Simulation summary

InGaP2 (Pmn21), -2.25% biaxial strain in the (001) plane, other dimensions held by MACE-MPA-0 (machine-learned potential) => ΔE vs. the undeformed cell 12.57 meV atom⁻¹, mean in-plane normal stress in the tension-positive convention -3.932 GPa
Cd5MgTe6 (C2/m, #12) by r²SCAN => calculated bandgap energy 0.00 eV
GeSc2Se2Te2 (Imm2, #44) by r²SCAN => calculated lowest direct bandgap 0.527 eV
CoPtB (Fmmm) by GGA-PBEsol => mean density of states in a window of roughly ±0.2 eV centred on E_F 0.973 states/eV per atom, spin polarization ratio near the Fermi energy -52.40 %, largest local magnetic moment (spin contribution) 1.075 Bohr magnetons
delafossite CuScO2 (R-3m, #166) by PET-MAD-S 1.6 (machine-learned potential) => compression modulus 145 GPa
MoFeNi2 (Pmmm, #47), +3% (001) biaxial strain, out-of-plane dimension fixed by GGA-PBEsol => magnetization M 0.00 μB per atom
Cu3AgCl4 (P-43m, #215) by GGA-PBEsol => C44 5.96 GPa, Voigt-Reuss-Hill Poisson ratio ν_VRH 0.453, longitudinal wave speed c_L in a polycrystal 3.727 km s⁻¹, aggregate shear-wave velocity V_S 1.088 km s⁻¹, elastic Debye temperature θ_D 135.9 K
GeScInTe4 (Cmme) by PET-MAD-S 1.6 (machine-learned potential) => ΔH_f -0.57 eV/atom
C11b Cr2Al (I4/mmm, #139), under uniaxial strain of -1% in the [110] direction by GGA-PBEsol => softest optical mode frequency at q = 0 (negative if unstable) 216.1 1/cm
gamma-TiH (P42/mmc, #131), biaxially strained by -2.4% in the (001) plane by r²SCAN => softest optical mode frequency at q = 0 (negative if unstable) 208.3 1/cm
Rb2KAsF6 (Fm-3m, #225) by MS2 => hole conductivity effective mass (directional harmonic mean) 2.073 m0
BiSbSeTe2 (C2/m, #12) by PET-OMAD-S+D3(BJ) (machine-learned potential) => ΔH_f -0.24 eV/atom
HfTiV2O8 (Pm) by PET-OMat-S (machine-learned potential) => Voigt–Reuss–Hill shear modulus 23.36 GPa, VRH-averaged elastic modulus E 62.53 GPa
In3N2Sb (I-4m2, #119) by MACE-MPA-0 (machine-learned potential) => softest optical mode frequency at q = 0 (negative if unstable) 44.91 1/cm
AlCu3 (Pmm2) by GGA-PBEsol (remark: doubtful) => mean magnitude of the group velocity on the Fermi surface 9.261 10⁵ m/s
MoReS4, sheet, biaxial strain ε_∥ = +3% by GGA-PBE => mean density of states in a window of roughly ±0.2 eV centred on E_F 0.497 states/eV per atom, ΔE vs. the undeformed cell 10.46 meV atom⁻¹, average in-plane stress (tensile positive) 1.912 N/m
BaAg2ZrTe4 (Cmm2), +0.5% uniaxial strain along [010] by AM05 => hole conductivity effective mass (directional harmonic mean) 0.575 m0
Pd2Ni2SiGe3 (Pm) by r²SCAN => volume per atom 14.4 Å³/atom
FeSeS (Pmn21), +2.4% biaxial strain in the (100) plane, other dimensions held by PET-OMAD-S (machine-learned potential) => softest optical mode frequency at q = 0 (negative if unstable) 154.2 1/cm
Ni8Ge5Si3 (Pm, #6) by SevenNet-0 (machine-learned potential) => compression modulus 141 GPa
SrCaRuO4 (I4mm, #107) by GGA-PBE => volume per atom 13.3 Å³/atom
alpha-CdSO4 (Pmn21), +1% biaxial strain in the (100) plane by GGA-PBE => lattice constant a 6.539 Å, lattice parameter b 4.906 Å, c 4.936 Å, D_calc 4.372 g/cm3, avg. NN distance r_NN 1.621 Å, shortest S–neighbor distance in the first coordination shell 1.477 Å; vs measured: CdSO4 (Pmn21): a = 6.558, b = 4.698, c = 4.719 Å (diffraction, on the paper's own axes); unstrained CdSO4 (Pmn21): density = 4.7 g/cm³ (288 K)
Mg5CdO6 (C2/m, #12) by GGA-PBE => D_calc 4.408 g/cm3, avg. NN distance r_NN 2.107 Å, lattice constant a 13.43 Å, lattice parameter b 3.073 Å, c 6.189 Å, ∠(a, c) of the conventional cell 103.3 deg
ZrTaSi (Ima2, #46) by MACE-MPA-0 (machine-learned potential) => compression modulus 161 GPa